DFT results

crystal  symmetry  case  functional  remark  result  observed
cubic RuV₁₅  Pm3̄m  neutral boron at an interstitial site, 32-atom simulation cell  DFT-r2SCAN  -  N(E) within ~0.4 eV of EF 1.228 states/eV per atom  -
rhombohedral GaZnAsS  R3m  (112̄0) face, thickness t = 9.8 Å  DFT-HSE06  -  valence band maximum below the vacuum level 5.86 eV  -
TiCoGa2  Cmcm  (001) surface, 12.3 Å film  DFT (LDA)  -  N(E) within ~0.2 eV of EF 0.498 states/eV per atom  -
monoclinic Rh₄CoFe₃As₈  Cm  -  PET-OMat-S (machine-learned potential)  -  V/N 14.7 Å³ per atom  -
Ti4RhAg  P4/mmm  (110) surface, 4.2 Å film  DFT-HSE06  -  vacuum work function 3.95 eV  -
trigonal AlInAsSb  P3m1  silicon substitutional on arsenic (next to 1 Al and 3 In), 1 in every 8 substituted  DFT-HSE06  -  calculated largest spacing between adjacent energy levels near the Fermi level 0.409 eV; calculated E_gap (HOMO-LUMO) 0.000 eV  -
orthorhombic IrPTe  Pmn2₁  (010) face, thickness t = 9.8 Å  DFT-PBEsol  -  vacuum work function 4.83 eV  -
4Hb-TaSe2  P63/mmc  -  r2SCAN+D3(BJ)-ATM  -  N(E) within ~0.4 eV of EF 0.530 states/eV per atom  -
hexagonal GaMg₂  P6₃/mmc  (0001) face, thickness t = 14.4 Å  DFT-r2SCAN  -  vacuum work function 3.86 eV  -
hexagonal BiInMg₁₄  P6̄m2  neutral magnesium-site vacancy (next to 1 Bi, 1 In and 10 Mg), 48-atom simulation cell  DFT-r2SCAN  doubtful  N(E) within ~0.4 eV of EF 0.372 states/eV per atom  -
orthorhombic NiNaO₂  Pmmn  (100) face, thickness t = 5.6 Å  DFT-HSE06  -  calculated energy gap 1.60 eV  -
triclinic Ta₂PtTe₆  P1̄  -  vdW-DF-C09  -  N(E) within ~0.4 eV of EF 0.516 states/eV per atom  -
scheelite-type MoCaO₄  -  lutetium substitutional on molybdenum, 1 in every 8 substituted  OFR2  -  calculated largest spacing between adjacent energy levels near the Fermi level 2.373 eV; calculated E_gap (HOMO-LUMO) 0.444 eV  undoped MoCaO4 (tetragonal scheelite, I41/a): band gap 4.5 eV (single crystal, optical absorption)
cubic InTi₃  Pm3̄m  neutral titanium on the indium site, 32-atom supercell, In-rich conditions  r2SCAN+SOC  doubtful: it includes the strain energy of another functional's geometry  formation enthalpy 1.14 eV  -
orthorhombic Al₂Fe₃B₂  Cmmm  (100) face, thickness t = 7.2 Å  HSE12  doubtful  vacuum work function 4.17 eV  -
Bi4Si3O12  I-43d  Cd substituting for Bi, 1 in 8  DFT-r2SCAN  -  energy of substitution 2.33 eV  -
tetragonal CuAg₂Mg  I4̄m2  (100) face, thickness t = 5.9 Å  r2SCAN+rVV10  -  vacuum work function 4.11 eV  -
tetragonal La₂NTe  P4/nmm  -  optB86b-vdW  -  calculated energy gap 0.00 eV  -
rhombohedral GaPd₂La  R3̄m  -  HISS  -  N(E) within ~0.2 eV of EF 0.427 states/eV per atom; average vF 6.696 10⁵ m/s  -
hexagonal SnAlMn₄C₂  P6̄m2  neutral aluminum-site vacancy, 32-atom simulation cell  DFT-PBEsol  not the ground state; doubtful  net magnetic moment of the simulation cell (spin only) 29.12 Bohr magnetons  -
WRu3Al2  -  (110) film, about 8 Å thick ({110} on the underlying cubic axes), with Cu for the outermost Al  DFT-r2SCAN  -  N(E) within ~0.2 eV of EF 0.799 states/eV per atom  -
orthorhombic AlTi₂HfN  Cmcm  -  DFT-r2SCAN  -  lattice parameter a 3.125 Å; b 10.78 Å; lattice parameter c 8.756 Å; mass per unit volume 7.096 g/cc; average nearest-neighbour interatomic distance 2.255 Å; shortest interatomic distance 2.091 Å  -
Nb8Mn5Fe3  Pm-3m  -  DFT-PBEsol  -  V/N 13.9 Å³ per atom  -
orthorhombic Au₆Pd₅Cr  Immm  (001) face, thickness t = 17.9 Å  DFT-r2SCAN  not the ground state  average nearest-neighbour interatomic distance 2.797 Å; extent of the slab's atomic coordinates along the surface normal 16.07 Å; shortest interatomic distance 2.747 Å  -